Computed values

Crystal; Space group; Method; Result; experiment
CuGaSe2; Pmc21, no. 26; HSE06; net magnetic moment 0.00 μB per atom; -
AgMnFeO4; P2/m; r²SCAN+U; volume 13.1 Å³ per atom; -
CuBS2; Pmc21; HSE06; calculated band gap 2.29 eV; CuBS2 (I-42d): optical gap 3.61 eV (at an unstated temperature, by diffuse reflectance, on a powder)
PdCl2; C2/m; optB86b-vdW; volume 23.0 Å³ per atom; PdCl2 (Pnnm): volume 23.33 Å³/atom (diffraction)
CsLi2I3; P-4m2, no. 115; r2SCAN; "density 3.82 g/cm³; energy above competing phases 9 meV/atom; cohesive energy 2.78 eV/atom"; -
Na4V11O19; P-6m2; a learned potential, on a structure that the potential relaxed and DFT didn't; "volume by a learned potential, on a structure that it relaxed and DFT didn't 10.82 Å³ per atom; formation energy by a learned potential, on a structure that it relaxed and DFT didn't -2.423 eV per atom; energy above rivals by a learned potential, on a structure that it relaxed and DFT didn't 50 meV per atom"; -
USiB; Pnma, no. 62; r2SCAN; "largest atomic moment 1.95 μB; magnetisation 0.00 T; size of the spin polarisation at Fermi level 0.0 %; lead of parallel spins over the best other order -12 meV per magnetic atom"; -
NaRu(PO4)2; C2/m, no. 12; r2SCAN; formation energy -1.95 eV per atom; -